First-principles data

- MnNi3 [P4/mmm]: PET-OMat-S (machine-learned potential) ΔH_f 0.00 eV/atom
- Nb2WCN2 [Ima2]: SevenNet-l3i5 (machine-learned potential) maximum zone-centre vibrational frequency of the computational cell 629.6 1/cm, energy per atom referenced to the Amm2 atomic arrangement -2.688 meV/atom
- PbZrO3 [P4mm], on the lattice of PbTiO3: rev-vdW-DF2 CBM effective mass 0.30 m0
- Na3As-type Rb3Sb, -4.5% uniaxial strain along [1-100]: PBEsol length of lattice vector a 6.112 Å, cell parameter along the c axis 11.19 Å, volumetric mass density 3.360 g/cm^3, mean distance to the closest neighbouring atom 3.623 Å, min. Rb–1NN distance 3.529 Å, longest Rb bond length in the first coordination shell 4.142 Å; vs experiment: unstrained Rb3Sb (Na3As type, P63/mmc): a = 6.28 Å; unstrained Rb3Sb (cubic): density = 3.64 g/cm³ (X-ray density)
- Al7P3As4 [C2], -2% biaxial strain in the (001) plane: PBE theoretical minimum direct band gap 1.571 eV
- FeGa [Pm-3m], on the lattice of RuGa: LDA average DOS within approximately ±0.2 eV of the Fermi level 1.323 states/eV per atom, mean Fermi speed 2.410 10⁵ m/s, spin polarization near E_F -73.40 %, maximum site-projected spin moment 0.809 μB
- SrCu2O2 [I41/amd], +1.6% biaxial strain in the (001) plane, other dimensions held: PBE lowest ω_opt(Γ) (< 0 if imaginary) 52.77 1/cm, orientationally averaged electronic relative permittivity ε_r,∞ 5.783, polarization-averaged long-wavelength refractive index 2.405
- MoRu3 [P-6m2]: PBE length of lattice vector a 2.744 Å, cell parameter along the c axis 8.740 Å, volumetric mass density 11.63 g/cm^3, mean distance to the closest neighbouring atom 2.680 Å
- LuFe2O4 [R-3m], spins ferromagnetic: HSEsol theoretical band gap 0.00 eV; vs experiment: LuFe2O4 (R-3m): optical gap = 0.5 eV (roughly, the onset of charge transfer from Fe²⁺ to Fe³⁺, at an unstated temperature, from optical transmittance, on a single crystal)
- VSnTe4 [P2/m], +2.25% shear strain between [100] and [010]: rVV10 average DOS within approximately ±0.4 eV of the Fermi level 0.740 states/eV per atom, maximum site-projected spin moment 1.210 μB, strain energy E_s 0.386 meV/atom, τ 0.177 GPa
- InGaN2 [P3m1]: r2SCAN+rVV10 mean atomic volume 13.4 Å^3/atom
- Co3Ni5B4 [Amm2], -1% biaxial strain in the (001) plane: PBE theoretical band gap 0.00 eV
- alpha-quartz GeO2 [P3221], -0.75% biaxial strain in the (11-20) plane: rigid-ion Morse (force field) mean atomic volume 16.3 Å^3/atom; vs experiment: unstrained GeO2 (P3221): volume = 13.53 Å³/atom (diffraction)
- PbSnCSe [R3m], at 2 GPa: optB88-vdW mean atomic volume 27.0 Å^3/atom
- MgZn2O3 [P3m1]: vdW-DF-C09 mean atomic volume 11.9 Å^3/atom
- BaSn [Cmcm]: PBEsol average DOS within approximately ±0.2 eV of the Fermi level 0.410 states/eV per atom
- Cu2CdSnO4 [C2/m]: r2SCAN length of lattice vector a 11.79 Å, cell length b 3.258 Å, cell parameter along the c axis 5.923 Å, volumetric mass density 6.262 g/cm^3, mean distance to the closest neighbouring atom 1.918 Å, conventional unit cell angle β 100.3 °
- CoCl2, sheet: PW91 theoretical band gap 0.18 eV
- BaPbZr2O6 [Amm2]: PBEsol mean atomic volume 14.6 Å^3/atom
- In2AlAs3 [P3m1]: LDA mean atomic volume 25.7 Å^3/atom
- LiInF2 [P4/mmm]: PBEsol theoretical minimum direct band gap 0.546 eV
- NiAs-type BeSe: r2SCAN mean atomic volume 14.8 Å^3/atom
- TaNbBi2 [Imm2]: PET-MAD-S 1.6 (machine-learned potential) lowest ω_opt(Γ) (< 0 if imaginary) 89.97 1/cm
- HfTiGe2 [Cmmm], +2.25% biaxial strain in the (100) plane: PBEsol longest Hf bond length in the first coordination shell 3.150 Å, ε_⊥ (normal to the (100) plane) -1.950 %